[EAM (force field)] Al3Ti4 (P6/mmm, hexagonal), applied [1-100]–[0001] shear of +3% (remark: doubtful: it relaxed to a cell whose proportions differ from the given one's by over 8%; without LO-TO splitting): top zone-centre optical mode = 409 cm-1
[PBEsol+D3] magnesium thioaluminate (R-3m, rhombohedral): cell volume per atom = 20.1 A^3/atom [expt.: MgAl2S4 (Pnma): volume 19.10 Å³/atom (diffraction)]